| Formula | Space group | Case | experiment | Functional | Calculated band gap [eV] |
|---|---|---|---|---|---|
| CaSrSTe | R3m | - | - | rVV10 | 1.4 |
| AgTeF6 | Fm-3m | - | - | HSE06 | 0.0 |
| Ca4Mg2Te5S | C2/m | - | - | EV93 | 2.1 |
| AlInSe₃ | R3c | keeping the InAlS₃ lattice | - | B3LYP | 2.6 |
| Al₅As₃Ga₂P₄ | R3m | - | - | HISS | 2.1 |
| BIn₂P₃ | I4̄m2 | - | - | HSE12 | 1.3 |
| CH₃Cl | Cmc2₁ | - | - | TASK | 7.6 |
| CF5NS2 | P-1 | - | - | PBE0 | 5.2 |
| Ba3CaTa2O9 | P-3m1 | - | - | HSE06 | 4.9 |
| Sr3La4O9 | R32 | - | - | r2SCAN | 3.5 |
| BaCd2O3 | Immm | - | - | LDA | 0.2 |
| IF | Cmcm | - | - | LDA | 0.5 |
| GeS₃Se₃Zr₂ | P3m1 | - | - | HISS | 0.9 |
| Br₆CaInNaSr | R3 | - | - | LDA | 3.2 |
| lonsdaleite Ge | - | initial structure: lonsdaleite | - | LDA | 0.0 |
| skippenite (Bi2Se2Te) | R-3m | -1.5% biaxial strain in the (0001) plane | unstrained Bi2Se2Te (alloy, R-3m): band gap 0.25 eV (ARPES at 10-80 K) | LDA (VWN) | 0.7 |
| AlGaIn₂Te₄ | P1 | - | - | HSE06 | 0.5 |
| LaZn | Pm3̄m | keeping the LuZn lattice | unstrained LaZn (B2, Pm-3m): band gap 0 eV (a metal, no gap) | HSE06 | 0.0 |
| wurtz-stannite CdCu₂S₄Si | - | at 2.5 gigapascals | CdCu2S4Si (orthorhombic, Pmn21) at ambient pressure: band gap 2.45 eV | PBEsol+D3(BJ) | 1.1 |
| BaZn2GeSi | I4mm | - | - | PBEsol | 0.0 |
| BaSrTiTe2Se2 | P21 | - | - | PBEsol | 1.4 |
| LiIO3 | P63 | - | band gap 4.37 eV (room-temperature experimental gap) | RS-DDH | 6.1 |
| In₂Se₂SnTe₂ | R3m | - | - | r2SCAN+rVV10 | 0.0 |
| HfTa3Nb2C3 | P3m1 | - | - | HSE06 | 0.0 |
| MnTiNbAu | Cmm2 | - | - | HSE06 | 0.0 |
| BaCuSb | P6̄m2 | - | - | HSE06 | 0.3 |
| CrRh2Sn | I4/mmm | -1% uniaxial strain along [110] | - | rev-vdW-DF2+SOC | 0.0 |
| B₂GaN₂P | I4̄m2 | (110)-plane biaxial strain: -1.5%, cell clamped out of plane | - | DD-r2SCANH | 1.9 |
| BiIn | P4/nmm | - | - | sX-LDA | 0.0 |
| CdPbSe₃Sn₂Te | Pmmm | - | - | HSE06 | 0.0 |
| AgMoNi₂ | I4̄m2 | keeping the MoRuNi₂ lattice | - | HSE06 | 0.0 |
| MnRu | P4/mmm | - | - | PBEsol+SOC | 0.0 |